crystal  space group  case  measured  theory  remark  result
tetragonal YC2  -  uniaxial [110] strain of +1%  unstrained YC2 (I4/mmm): volume = 13.95 Å³/atom (diffraction)  r²SCAN  -  cell volume per atom 14 Å³/atom
anatase-type ZrO2  I41/amd  -  ZrO2 (α, monoclinic, P21/c): formation enthalpy = -263.04 kcal/mol (single crystal, 298.15 K)  TPSS  doubtful: it includes the strain energy of another functional's geometry  enthalpy of formation -3.5 eV/atom
AgCuIn2S4  I-42m  +3.38% shear strain between [001] and [110]  -  r²SCAN  -  energy at which optical absorption first reaches 10 per micrometre 1.956 eV; reflectivity R(λ = 589 nm) 24.36 %; index of refraction at 589 nm 2.803; Im(ñ) at 589 nm 0.601; index of refraction at 193 nm 2.304; Im(ñ) at 193 nm 1.696
InCuGaF6  No. 149  -  -  vdW-DF-cx  doubtful: a missing or small moment may come from starting with too little spin, or none  N(E) within ~0.2 eV of EF 0.386 states/eV per atom